Formula & Symmetry & Case & experimental value & Functional & Remark & Result \\
\hline
orthorhombic Sc3InN4 & Cmmm, #65 & +2.4% biaxial strain in the (001) plane, other dimensions held & - & PBEsol & - & mean nearest-neighbour (NN) spacing 2.264 Å; smallest first-neighbour distance of nitrogen 2.242 Å; longest N–neighbour distance in the first coordination sphere 2.391 Å \\
orthorhombic Hf3ZrO8 & Pmm2, #25 & -2.4% biaxial strain in the (100) plane & - & PBE & - & longest Zr–neighbour distance in the first coordination sphere 2.105 Å; out-of-plane strain normal to (100) 1.938 % \\
orthorhombic SnSi3O8 & Cmmm, #65 & - & - & PBEsol & - & calculated E_g (direct) 3.363 eV \\
CO2 & Ima2 & - & - & PBE & - & calculated E_g (direct) 7.237 eV \\
tetragonal Ba2NbZrO6 & P4/mmm, #123 & on the lattice of Pb2NbZrO6 & - & PBE & - & density of states within about 0.2 eV of the Fermi energy 0.223 states/eV per atom \\
monoclinic ScInN2 & C2/m, #12 & -0.75% biaxial strain in the (001) plane & - & PBEsol & - & longest Sc–neighbour distance in the first coordination sphere 2.290 Å; out-of-plane strain normal to (001) 0.605 % \\
Ba2YNbO6 & Fm-3m & -0.5% biaxial strain in the (111) plane & unstrained Ba2YNbO6 (Fm-3m): band gap 3.8 eV (powder, diffuse reflectance) & r2SCAN & - & calculated electronic band gap 3.53 eV \\
Cr2MoO9 & Cmmm & - & - & PBE & - & heat of formation -1.46 eV per atom \\
trigonal MgSnN2 & P3m1, #156 & - & - & vdW-DF-C09 & - & cell volume per atom 14.5 Å³ per atom \\
In4TeSe2S & R3m & - & - & r2SCAN+D4 & doubtful: it includes the strain energy of another functional's geometry & heat of formation -0.61 eV per atom \\
rhombohedral YOF & R-3m & +2.4% biaxial strain in the (0001) plane & unstrained YOF (rhombohedral, R-3m): a = 3.797, c = 18.89 Å (hexagonal axes, stoichiometric), density 5.23 g/cm³ (powder, X-ray density, X-ray diffraction) & PBEsol & - & length of lattice vector a 3.851 Å; unit-cell parameter c 18.33 Å; theoretical density 5.244 g/cc; mean nearest-neighbour (NN) spacing 2.269 Å; smallest first-neighbour distance of fluorine 2.371 Å; longest F–neighbour distance in the first coordination sphere 2.694 Å \\
trigonal MgCd2S2Se & P3m1, #156 & - & - & PBEsol & - & length of lattice vector a 4.143 Å; unit-cell parameter c 10.16 Å; theoretical density 4.313 g/cc; mean nearest-neighbour (NN) spacing 2.520 Å \\